First-principles data

In3GaP2As2 (No. 35) by r2SCAN0 -> calculated minimum direct energy gap 1.895 eV
La2ScInO6 (No. 14), pressurized to 6 GPa by evGW0@r2SCAN -> calculated minimum direct energy gap 6.251 eV
YCuTe2 (No. 164) by B1WC -> calculated minimum direct energy gap 1.509 eV
YbI2 (No. 58), under +3.6% shear between [001] and [100] by HSE06 (remark: doubtful: two programs disagree under PBEsol; 4f levels left out) -> calculated minimum direct energy gap 4.644 eV
PbTi4O9 (No. 5) by GW (G₀W₀@HSE06) -> calculated minimum direct energy gap 5.163 eV
Zr4Pt4SnGeSi2 (No. 6) by LDA -> calculated minimum direct energy gap 1.181 eV
SrAg2F8 (No. 97) by GW (G₀W₀@PBEsol) -> calculated minimum direct energy gap 5.217 eV, median of the optical transition energies 8.439 eV
GaS (No. 166), ε_biax = +2% in the (10-10) plane by HSE06+D3 -> calculated minimum direct energy gap 2.645 eV, hole conductivity effective mass (directional harmonic mean) 0.604 m0, strain-induced change in total energy 3.599 meV/atom, mean in-plane stress (negative in compression) 1.527 GPa [expt.: GaS (3-layer polytype, R-3m): band gap = 2.55 eV (film, room-temperature photoluminescence)]
SbGaO3 (Pnma), on the lattice of SbInO3 by HSE06 -> calculated minimum direct energy gap 3.380 eV, median of the optical transition energies 7.300 eV
CO (Pnma), at 0.5 GPa by LDA -> calculated minimum direct energy gap 5.179 eV
C9H5N (P-1), at 0.5 GPa by r2SCAN+D3(BJ) -> calculated minimum direct energy gap 3.129 eV
ScB6As7 (No. 146) by GW (G₀W₀@HSE06) -> calculated minimum direct energy gap 2.677 eV